DFT results

Calculations on monoclinic GeCSe4 (#12) with DFT (PBEsol) yield a density of 4.200 g/cm³, a mean distance to the nearest neighbour of 2.040 Å, a lattice constant a of 11.61 Å, a lattice constant b of 6.301 Å, a lattice constant c of 8.677 Å and a β of the conventional cell of 93.41 °.
With HSE06 hybrid DFT, we obtain for tetragonal BaMgHfZrO6 (#82) a calculated band gap of 5.40 eV.
Calculations on a sheet of WMoS4 (+2.25% biaxial strain in its plane) with TPSS yield an electron affinity of 4.38 eV.
Calculations on monoclinic ZrTiO4 (#8) ([010] axis strained uniaxially by -1.6%) with DFT-LDA (remark: doubtful) yield a hole mass (harmonic mean over directions) of 3.930 m_e.
Calculations on trigonal NbMo2 (#164) with DFT (PBEsol) yield an elastic constant C33 of 341.5 GPa, an elastic constant C44 of 124.7 GPa, a Poisson's ratio (Hill average) of 0.316, a longitudinal speed of sound in a polycrystal of 6.265 km/s, a transverse speed of sound in a polycrystal of 3.252 km/s and an elastic Debye temperature of 430.5 K.
With r²SCAN+D3(BJ), we obtain for orthorhombic AlB3As4 (#44) a density of states within about 0.4 eV of the Fermi level of 0.139 states/eV per atom.
With DFT (PBEsol), we obtain for monoclinic W4S7Se (#8) (remark: doubtful: it includes the strain energy of another functional's geometry) a formation energy of -0.88 eV per atom.
With DFT (PBE), we obtain for tetragonal LaCuCoSn2 (#129) a formation energy of -0.42 eV per atom.
With MACE-MPA-0 (machine-learned potential), we obtain for tetragonal Mg2HgZnO4 (#123) (remark: without LO-TO splitting) a highest zone-center phonon frequency of 524 cm⁻¹.
With PET-OMat-S (machine-learned potential), we obtain for Nb2W2As3P5 (Cm) (+2% uniaxial strain along [010]) a volume of 16.7 Å³ per atom.
With DFT (PBEsol), we obtain for tetragonal SrCaTa2O6 (#121) a formation energy of -2.95 eV per atom.
In the lab, unstrained Al2O3 (sapphire, R-3c) shows a band gap of 8.86 eV (perpendicular orientation). With DFT (PBE), we obtain for theta-Al2O3 (biaxial ε∥ = +1.5%, (001) plane) a calculated smallest direct gap of 4.455 eV.
Calculations on hexagonal TaNbC2 (#187) (biaxial ε∥ = +0.8%, (0001) plane) with SevenNet-l3i5 (machine-learned potential) (remark: without LO-TO splitting) yield a highest zone-center phonon frequency of 615 cm⁻¹.
With DFT (PBEsol), we obtain for rhombohedral ZrSiC2 (#160) ((0001)-plane biaxial strain: +3.6%, cell clamped out of plane) a calculated band gap of 1.08 eV.
With DFT (PBEsol), we obtain for monoclinic Na2VMoO4 (#12) (biaxial ε∥ = +1.5%, (010) plane) (remark: doubtful) a density of states within about 0.2 eV of the Fermi level of 0.384 states/eV per atom, a spin polarisation near the Fermi level of 2.44 %, a largest spin moment on one atom of 1.371 μB, an energy relative to the unstrained cell of 3.674 meV/atom and a mean in-plane stress, positive in tension of 4.097 GPa.
With r2SCAN meta-GGA, we obtain for V4CN3 (Cmmm) a formation energy of -1.03 eV per atom.
Calculations on MoReTe4 (P-6m2) with DFT (PBE) (remark: doubtful: it includes the strain energy of another functional's geometry) yield a formation energy of 0.07 eV per atom.
With r2SCAN meta-GGA, we obtain for tetragonal FeCo2NiSi8 (#123) (P = 4 GPa) a calculated band gap of 0.00 eV.
With MACE-MPA-0 (machine-learned potential), we obtain for HfZrSnO6 (P3m1) an elastic constant C44 of 167.1 GPa, a Poisson's ratio (Hill average) of 0.328, a longitudinal speed of sound in a polycrystal of 6.777 km/s, a transverse speed of sound in a polycrystal of 3.431 km/s and an elastic Debye temperature of 512.4 K.
With r2SCAN meta-GGA, we obtain for orthorhombic HfZrW2Mo2 (#44) (P = 6 GPa) a longest distance from W to its first shell of neighbours of 2.674 Å and a change in volume of -2.604 %.
With r2SCAN meta-GGA, we obtain for NiFe2IrO6 (P-1) a net magnetic moment of 0.10 μB per atom.
Experiment gives Sn (body-centred tetragonal, I41/amd) a shear modulus of 19 GPa. Experiment gives Sn (β (tetragonal), I41/amd) a Young's modulus of 44 GPa. With r2SCAN meta-GGA, we obtain for cubic Sn (#221) a mean Fermi velocity of 13.51 10⁵ m/s, a shear modulus (Hill average) of 18.26 GPa, a Young's modulus (Hill average) of 49.20 GPa, an elastic constant C11 of 131.3 GPa, an elastic constant C12 of 14.90 GPa and an elastic constant C44 of 6.14 GPa.
With PET-OMat-S (machine-learned potential), we obtain for cubic PdSiC (#216) (remark: without LO-TO splitting) a highest zone-center phonon frequency of 294 cm⁻¹.
Experiment gives unstrained ZrC (Fm-3m) a volume of 12.98 Å³/atom (298 K, diffraction). Calculations on rocksalt ZrC ([001] axis strained uniaxially by +4.5%) with DFT-LDA yield a volume of 12.8 Å³ per atom.